Simulation summary

Crystal & Space group & Theory & Cell volume per atom [Å³/atom] & experiment \\
\hline
ZnO & P3m1 & PET-OMAD-S (machine-learned potential) & 11.8 & ZnO (P63mc): volume 11.90 Å³/atom (298 K, diffraction) \\